With DFT (PBEsol), we obtain for alpha-CsReO4 (space group I41/amd) (remark: doubtful) an average nearest-neighbor distance of 1.968 Å. With DFT (r2SCAN), we obtain for HfWV2O8 (space group P2) (remark: doubtful: it includes the strain energy of another functional's geometry) an E_form of -2.75 eV/atom. Calculations on TiSi (space group Cmmm, No. 65) (-1% uniaxial strain along [100]) with DFT (PBE) yield an atomic volume of 14.6 Å^3/atom. Calculations on vacancy-ordered double perovskite Cs2PtI6 with DFT (PBEsol) yield an atomic volume of 39.9 Å^3/atom. Measurements on it find a volume of 40.73 Å³/atom (diffraction).